compound & symmetry & system & method & remark & result & experimental value \\
\hline
antifluorite Rb2S & - & -3% biaxial strain in the (001) plane & DFT (PBE) & - & volume 38.0 Å³ per atom & unstrained Rb2S (Fm-3m): volume 37.31 Å³/atom (diffraction) \\
CuCrO2 & C2/m & - & hybrid DFT (HSE06) & - & largest spin moment on one atom 2.475 μB & CuCrO2 (R-3m): ordered moment 2.8 μB (for Cr, give or take 0.2, the largest moment of an elliptical helix, at 5 K, by neutron diffraction, on a single crystal) \\
HfSSe & R3m & - & DFT (PBE) & - & lattice constant a 7.497 Å; lattice constant c 18.32 Å; density 6.471 g/cm³; mean distance to the nearest neighbour 2.600 Å; shortest distance from Hf to its first shell of neighbours 2.552 Å; longest distance from Hf to its first shell of neighbours 2.697 Å & - \\
orthorhombic F2Sr & - & +1.2% shear strain between [001] and [010] & DFT (PBE) & - & theoretical smallest direct gap 6.966 eV & - \\
CoPtW2 & Pmm2 & at 4 GPa & WC & - & density of states within about 0.2 eV of the Fermi level 0.563 states/eV per atom; mean Fermi velocity 4.533 10⁵ m/s & - \\
alpha-quartz SiO2 & P3121 & - & DFT (PBEsol) & without LO-TO splitting & highest zone-center phonon frequency 1140 cm⁻¹ & highest zone-centre phonon 1157 cm⁻¹ (1.5 K, infrared reflectivity fit) \\
TaVS5 & I4mm & - & rev-vdW-DF2 & - & density of states within about 0.2 eV of the Fermi level 0.586 states/eV per atom & - \\
anti-CdI2-type CTa2 & - & -1% biaxial strain in the (0001) plane & PW91 & - & volume 13.8 Å³ per atom & unstrained CTa2 (P-3m1): volume 13.77 Å³/atom (293 K, diffraction) \\
Cr3Si-type Nb3Si & - & - & SevenNet-l3i5 (machine-learned potential) & - & volume 16.9 Å³ per atom & Nb3Si (Pm-3m): volume 18.79 Å³/atom (diffraction) \\
Cs & Im-3m & -0.8% uniaxial strain along [001] & PET-OMAD-S (machine-learned potential) & - & volume 112.0 Å³ per atom & unstrained Cs (Im-3m): volume 111.66 Å³/atom (78 K, diffraction) \\
marcasite FeS2 & Pnnm & -2% biaxial strain in the (001) plane & PET-OMAD-S (machine-learned potential) & - & lowest optical phonon at the zone centre (negative if imaginary) 205.0 cm⁻¹ & - \\
Cu2S4SnZn & I-4 & - & rSCAN & doubtful: it includes the strain energy of another functional's geometry & energy relative to the Pmn21 structure -8.68 meV/atom & - \\
ordered Sc0.5In0.25Al0.25N & Pmmm & at 10 GPa & DFT (PBEsol) & - & hole mass (harmonic mean over directions) 0.424 m_e & - \\
ordered Sn0.5Ge0.5O2 & Cmmm & - & DFT (PBE) & - & lowest optical phonon at the zone centre (negative if imaginary) 120.6 cm⁻¹ & - \\
ordered InOCl0.5Br0.5 & Pmm2 & +0.75% shear strain between [100] and [001] & SevenNet-0+D3(BJ) (machine-learned potential) & - & energy relative to the unstrained cell 0.041 meV/atom; shear stress 0.083 GPa & - \\
ordered In0.5Ga0.25Sc0.25N & Cm & - & DFT (PBE) & - & density 5.694 g/cm³; mean distance to the nearest neighbour 2.061 Å; lattice constant a 12.67 Å; lattice constant b 3.469 Å; lattice constant c 6.011 Å; β of the conventional cell 117.9 ° & - \\